Computed values

| crystal | symmetry | case | measured | method | remark | result |
|---|---|---|---|---|---|---|
| Ag₃W₅ | No. 71 | (100) surface, 5.0-Å-thick slab | - | rev-vdW-DF2 | doubtful: it includes the strain energy of another functional's geometry | surface energy 2.48 J/m² |
| Ga₂CuPSeS | No. 20 | - | - | r²SCAN+D3(BJ)-ATM | - | calculated band gap 0.76 eV |
| Eu2Mg4SiGe3 | Amm2 | - | - | DFT (PBEsol) | - | energy of formation -0.49 eV per atom |
| Bi8Se5Cl | R-3m | far pair | - | GFN1-xTB (tight binding) | - | interaction energy of the pair (negative for attraction) 0.368 eV |
| Mg3Y2CuAu | Amm2 | - | - | DFT (PBEsol) | - | volume 22.7 Å³ per atom |
| LiNaO₂ | No. 63 | - | - | mTASK | - | calculated band gap 4.28 eV |
| NiRhSi₂Ge₂ | No. 8 | - | - | r2SCAN meta-GGA | - | density 6.676 g/cm³; mean distance to the nearest neighbour 2.413 Å; mean distance from Si to its 4 nearest neighbours 2.448 Å; mean distance from Ge to its 4 nearest neighbours 2.449 Å |
| InBaO₃ | No. 221 | Al(In), site fraction 1/7 | - | r²SCAN+SOC | - | density of states within about 0.4 eV of the Fermi level 0.863 states/eV per atom |
| SnCsS₃ | No. 2 | (110) surface, 14.4-Å-thick slab | - | HSE06 hybrid DFT | - | surface energy 0.14 J/m² |
| Al₂Au₄Sr₃ | No. 12 | Ag(Au) (3-fold site), site fraction 1/12 | - | r2SCAN meta-GGA | - | density of states within about 0.4 eV of the Fermi level 0.515 states/eV per atom |
| GaS | R-3m | - | GaS (3-layer polytype, R-3m): band gap 2.55 eV (film, room-temperature photoluminescence) | PBEsol+SOC | - | calculated widest gap near the Fermi level 1.505 eV; calculated gap between filled and empty levels 1.505 eV |
| Ag₃AsS₄ | No. 121 | - | Ag3AsS4 (Pmn21): volume 22.33 Å³/atom (diffraction) | HSE06 hybrid DFT | - | volume 23.1 Å³ per atom |